Calculated properties

compound & symmetry & functional & average volume per atom [Å^3/atom] & observed \\
\hline
AgBiP₂Se₆ & R3̄ & PBEsol & 25 & volume = 25.30 Å³/atom (293 K, diffraction) \\
xenotime YPO4 & I41/amd & HSE06 & 12 & volume = 11.90 Å³/atom (diffraction) \\
potassium silicide K₄Si₂₃ & Pm3̄n & BEEF-vdW & 20 & volume = 20.24 Å³/atom (diffraction) \\
Na & Im-3m & HSE06+D3 & 33 & volume = 39.49 Å³/atom (293 K, diffraction) \\
c-Zr₃N₄ & I4̄3d & BEEF-vdW & 11 & volume = 10.94 Å³/atom (diffraction) \\
TiMn2 & P63/mmc & r2SCAN & 14 & volume = 13.38 Å³/atom (diffraction) \\
rock-salt VN & Fm-3m & BEEF-vdW & 9 & volume = 8.79 Å³/atom (diffraction) \\
cubic La₂O₃ & - & SCAN & 18 & volume = 18.62 Å³/atom (diffraction) \\
Gd(NO₃)(OH)₂ & P2₁ & vdW-DF2 & 11 & volume = 10.11 Å³/atom (296 K, diffraction) \\
D024 HfPd3 & P63/mmc & SCAN & 15 & volume = 15.57 Å³/atom (diffraction) \\
Cs3Bi2Br9 & P-3m1 & r²SCAN-L & 39 & volume = 38.79 Å³/atom (diffraction) \\
delta-Er2S3 & P21/m & OFR2 & 22 & volume = 22.95 Å³/atom (diffraction) \\
rhombohedral TiF₃ & - & PBE & 15 & volume = 14.53 Å³/atom (diffraction) \\
vacancy-ordered double perovskite Cs₂TeBr₆ & Fm3̄m & HSEsol & 36 & volume = 35.71 Å³/atom (diffraction) \\
Tl₂TeI₆ & P2₁/c & rVV10 & 41 & volume = 40.12 Å³/atom (diffraction) \\
Na2ZnGe2S6 & Cc & optB88-vdW & 23 & volume = 22.68 Å³/atom (293 K, diffraction) \\
hcp Zn & - & revTPSS & 14 & volume = 15.21 Å³/atom (diffraction) \\
CsYCdSe3 & Cmcm & PBEsol & 31 & volume = 30.91 Å³/atom (153 K, diffraction) \\
ytterbium boride YbB₆ & Pm3̄m & r²SCAN-L & 10 & - \\
1T-PtS2 & P-3m1 & PET-OMATPES (a learned potential that was trained on r²SCAN), at its own relaxed structure and not DFT's & 21 & volume = 18.26 Å³/atom (diffraction) \\
GdPdBi & F-43m & r²SCANh & 25 & - \\
calcite CaCO₃ & - & PBE0 & 12 & volume = 12.27 Å³/atom (diffraction) \\
CoCr₂O₄ spinel & - & optB88-vdW & 10 & volume = 10.34 Å³/atom (diffraction) \\
spinel Tm₂CdS₄ & - & rev-vdW-DF2 & 24 & - \\